Calculations on niobium nickel arsenide (NbNiAs) [P-62m] with MACE-MPA-0 (machine-learned potential) yield a mean atomic volume of 14.4 A^3/atom. With Stillinger-Weber (force field), we obtain for cadmium mercury selenide (Cd3Hg2Se5) [I-4m2] (+2% uniaxial deformation along [100], cell otherwise fixed) a lowest ω_opt(Γ) (< 0 if imaginary) of 43.39 cm⁻¹. With HSE06, we obtain for chromium boride (CrB4) [Immm] ((001) plane strained biaxially by +1.6%) a density of states within about 0.2 eV of the Fermi energy of 0.081 states/eV per atom, an energy relative to the unstrained structure of 7.889 meV atom⁻¹ and an average in-plane stress (tensile positive) of 10.44 GPa. Calculations on PdSeO4 [C2/c] (on the lattice of PdSO4) with DSH yield a computed band-gap energy of 5.26 eV. With r2SCAN+D3(BJ), we obtain for Zn4S3Te [P3m1] a computed smallest valence-to-conduction band gap at the same k-point of 0.745 eV. With PET-OMat-S (machine-learned potential), we obtain for niobium zinc aluminum nitride (Nb4ZnAlN2) [P-6m2] (remark: doubtful: it relaxed to a cell whose proportions differ from the given one's by over 8%) a mean atomic volume of 14.6 A^3/atom. With PET-OMat-S+D3(BJ) (machine-learned potential), we obtain for K2SiH6 [P-3m1] a Hill shear modulus of 16.30 GPa, a polycrystalline Young's modulus (Hill) of 39.94 GPa, a c11 of 58.45 GPa, a c12 of 14.37 GPa, a c13 of 10.83 GPa and a c33 of 35.78 GPa. Calculations on GaGe2Bi [I-42d] with LDA (remark: doubtful: it includes the strain energy of another functional's geometry) yield a formation energy of 0.12 eV/atom. Calculations on indium aluminum selenide (In3AlSe6) [R3] (same cell size and shape as In3AlS6) with PBEsol yield a computed band-gap energy of 0.70 eV. Calculations on Cu4SnGeS6 [Cm] with r²SCAN yield a lowest ω_opt(Γ) (< 0 if imaginary) of 60.65 cm⁻¹. With PET-OMat-S (machine-learned potential), we obtain for Co2Ir2Sb4TeSe3 [P1] a transverse sound velocity vt of the polycrystalline aggregate of 2.654 km s⁻¹ and a θD from elastic constants of 323.4 K. Calculations on intermetallic Ca2Al2In [Immm] with PET-MAD-S 1.6 (machine-learned potential) (remark: without LO-TO splitting) yield an ω_max(Γ) of 294 cm⁻¹. Calculations on gallium chromium nitride (Ga2CrN3) [C2/m] with PET-OMat-S (machine-learned potential) yield a formation energy of -0.13 eV/atom. With r²SCAN, we obtain for In2AlAsSb2 [P3m1] ((0001) plane strained biaxially by +2%) an energy relative to the unstrained structure of 7.917 meV atom⁻¹ and an average in-plane stress (tensile positive) of 1.986 GPa. With SCAN+rVV10, we obtain for CdInGaSe2Te2 [C2] a formation energy of -0.51 eV/atom. Calculations on base-centered orthorhombic (BCO) NiTi with HSEsol yield a lowest ω_opt(Γ) (< 0 if imaginary) of 166.2 cm⁻¹. With SevenNet-0 (machine-learned potential), we obtain for K2RhO2F [P-3m1] a formation energy of -1.58 eV/atom. Calculations on Sr9Te2Se [C2/m] (same cell size and shape as Ba9Te2Se) with PBEsol (remark: without LO-TO splitting) yield an ω_max(Γ) of 105 cm⁻¹. In experiments on Na2O (Fm-3m), the volume is 14.25 Å³/atom (diffraction). Calculations on sodium oxide (Na2O) [P4_2/mnm] with r²SCAN yield a mean atomic volume of 16.4 A^3/atom. Calculations on intermetallic TiWNi2Zn2 [P-3m1] with r²SCAN yield a mean atomic volume of 13.0 A^3/atom. With rMS-RPBEl, we obtain for scandium aluminum gallium nitride (ScAl2GaN4) [Pmm2] (same cell size and shape as YAl2GaN4) a computed band-gap energy of 2.80 eV. With PBEsol, we obtain for cesium indium chloride (CsInCl2) [R-3m] a me* of 0.48 m_e. With LAK, we obtain for intermetallic Lu2IrNi3 [R-3m] a density of states within about 0.2 eV of the Fermi energy of 0.861 states/eV per atom. Calculations on gallium sulfide (Ga2S5) [C2/m] with rVV10 yield a formation energy of -0.47 eV/atom. With MACE-MPA-0 (machine-learned potential), we obtain for IrPdIn [C2/m] (remark: without LO-TO splitting) an ω_max(Γ) of 173 cm⁻¹. Calculations on cobalt silicide (CoSi2) [I4/mcm] (pressure: 4.5 GPa) with optB88-vdW yield a lowest ω_opt(Γ) (< 0 if imaginary) of 179.2 cm⁻¹. Calculations on MnRhPtAu [Pmmm] with PET-OMat-S (machine-learned potential) yield a Hill shear modulus of 66.95 GPa, a polycrystalline Young's modulus (Hill) of 175.1 GPa, a maximum zone-centre vibrational frequency of the computational cell of 203.0 cm⁻¹, a ν (Hill average) of 0.308, a polycrystalline longitudinal elastic wave velocity vl of 4.022 km s⁻¹ and a transverse sound velocity vt of the polycrystalline aggregate of 2.119 km s⁻¹. Calculations on Li2Ba2PAs [P-6m2] with PBEsol yield a computed band-gap energy of 0.84 eV. With rVV10, we obtain for W3MoS3Se5 [P3m1] (-1% biaxial strain in the (0001) plane) a mean atomic volume of 20.0 A^3/atom. With HSE06, we obtain for Ac2SeSCl2 [P-4m2] a computed band-gap energy of 4.40 eV. Experiment gives BaFeO3 (R3m) at ambient pressure a volume of 13.08 Å³/atom (293 K, diffraction). Calculations on cubic BaFeO3 [Pm-3m] (pressure: 1.5 GPa) with HSE06 yield a mean atomic volume of 12.1 A^3/atom. Calculations on Rb2SeBr4 [I4/mmm] with BLYP yield a lowest ω_opt(Γ) (< 0 if imaginary) of 30.60 cm⁻¹, an average ε∞ of 3.013, a static refractive index n(0) averaged over directions of 1.736 and a birefringence (ne − no) of -0.354.